First-principles data

- CdPb5Se3Te3 [P3m1, #156]: hybrid DFT (HSE06) volume 31 Å³ per atom
- CH3Cl [Cmc21, #36], at 1.5 GPa: rVV10 calculated band gap 5.4 eV
- Cr3Ge [Fm-3m, #225]: DFT (LDA) density of states within about 0.2 eV of the Fermi level 1.033 states/eV per atom, mean Fermi velocity 2.817 10⁵ m/s, largest spin moment on one atom 0.000 μB, spin polarisation near the Fermi level -61.04 %
- Cu5Sc [F-43m, #216]: DFT (r2SCAN) density of states within about 0.2 eV of the Fermi level 0.592 states/eV per atom
- Ga2Sc3N5 [I-4m2, #119]: DFT (PBEsol) elastic constant C33 215.2 GPa, elastic constant C44 69.58 GPa, Poisson's ratio (Hill average) 0.344, longitudinal speed of sound in a polycrystal 7.316 km/s, transverse speed of sound in a polycrystal 3.568 km/s, elastic Debye temperature 506.8 K
- MgTiO3 (magnesium metatitanate) [P4mm, #99]: vdW-DF2 (remark: doubtful) electron effective mass 1.18 electron masses
- ReNiSr2O6 [Fm-3m, #225]: DFT (PBEsol) magnetic moment 0.3 μB per atom
- SnSSe [Pmc21]: r2SCAN+D3(BJ) formation energy -0.5 eV per atom
- La8Al2Sb2SeS3 [C2/m]: HISS density of states within about 0.4 eV of the Fermi level 0.349 states/eV per atom
- Cd2CaSSe2 [Imm2, #44]: DFT (PBEsol) volume 29 Å³ per atom
- AlTlHg2Cl4 [Cm, #8]: LMBJ (remark: doubtful: the k-points may have missed a band edge, or a crossing of bands) electron effective mass 0.83 electron masses
- WC-type zirconium monotelluride, -3% uniaxial strain along [1-100]: DFT (r2SCAN) calculated band gap 0.0 eV
- Pb5CoGd [P4/mmm, #123], +2% biaxial strain in the (001) plane, other dimensions held: DFT (PBEsol) mean distance to the nearest neighbour 3.026 Å, shortest distance from Gd to its first shell of neighbours 3.415 Å, longest distance from Gd to its first shell of neighbours 3.417 Å
- CoIrTi6 [I4/mmm, #139]: DFT (PBEsol) volume 15 Å³ per atom
- ScNiGa [P-62m]: DFT (r2SCAN) density 6.223 g/cm³, mean distance to the nearest neighbour 2.561 Å, lattice constant a 6.794 Å, lattice constant c 3.471 Å, mean distance from the Sc site to its 11 nearest neighbours 2.837 Å
- In2CoAu2Ag [P3m1, #156]: RPA@r2SCAN formation energy 0.0 eV per atom
- Y4BiTe3 [Pmmm]: DFT (r2SCAN) density of states within about 0.4 eV of the Fermi level 0.504 states/eV per atom, energy relative to the I4/mmm order 1.598 meV/atom
- hcp cadmium metal [P63/mmc, #194]: PET-OMAD-S (machine-learned potential) (remark: without LO-TO splitting) highest zone-center phonon 102 cm⁻¹
- MoB (molybdenum monoboride) [I41/amd, #141], -3% uniaxial strain along [001]: DFT (PBEsol) density of states within about 0.2 eV of the Fermi level 0.327 states/eV per atom, energy relative to the unstrained cell 14.86 meV/atom, uniaxial stress, positive in tension -15.74 GPa
- MoTiZr4N6 [Amm2, #38]: PET-OMat-S (machine-learned potential) volume 11 Å³ per atom
- He [Im-3m], at 2 GPa: HSE06+D3 calculated smallest direct gap 21.86 eV
- In6NSb5 [Pmmm]: v2-sregTM density of states within about 0.4 eV of the Fermi level 0.525 states/eV per atom
- Sn2Pt5 [P4/mmm, #123], -1% uniaxial strain along [110]: DFT (r2SCAN) mean transverse strain 0.327 %
- Co2Np [Fd-3m, #227], +2.25% biaxial strain in the (001) plane, other dimensions held: DFT (r2SCAN) density of states within about 0.2 eV of the Fermi level 1.574 states/eV per atom, spin polarisation near the Fermi level 65.98 %, largest spin moment on one atom 3.722 μB; vs measured: unstrained Co2Np (Fd-3m): ordered moment = 0.5 μB (powder, for Np, 5 K, polarized neutron diffraction at 60 kOe)
- SnMg6SiNF [F-43m, #216], -2.4% uniaxial strain along [111]: hybrid DFT (HSE06) volume 16 Å³ per atom
- Sn3SeTe2 [P-3m1, #164], +1% uniaxial strain along [0001], other dimensions held: DFT (PBEsol) (remark: without LO-TO splitting) highest zone-center phonon 141 cm⁻¹
- B7PAs2Sb4 [R3m, #160]: DFT (r2SCAN) density 5.527 g/cm³, mean distance to the nearest neighbour 2.121 Å, lattice constant a 3.560 Å, lattice constant c 61.06 Å, mean distance from the B site to its 4 nearest neighbours 2.181 Å
- AuCu3Sn4 [C2/m]: PET-MAD-S 1.6 (machine-learned potential) lowest optical phonon at the zone centre (negative if imaginary) 48.01 cm⁻¹
- Mo2W2S7Te [P3m1], -0.8% uniaxial strain along [11-20]: r2SCAN+D3(BJ) hole mass (harmonic mean over directions) 1.202 m_e, energy relative to the unstrained cell 0.883 meV/atom, uniaxial stress, positive in tension -1.801 GPa
- HfSHCl [R3m, #160]: rVV10 (remark: without LO-TO splitting) highest zone-center phonon 1324 cm⁻¹
- PtTiGe2 [Pmc21, #26], +3% uniaxial strain along [010]: optB88-vdW (remark: doubtful: it relaxed to a cell whose proportions differ from the given one's by over 8%) volume 17 Å³ per atom
- GaRh2U2 [P4/mbm, #127]: PET-OMat-S (machine-learned potential) formation energy -0.4 eV per atom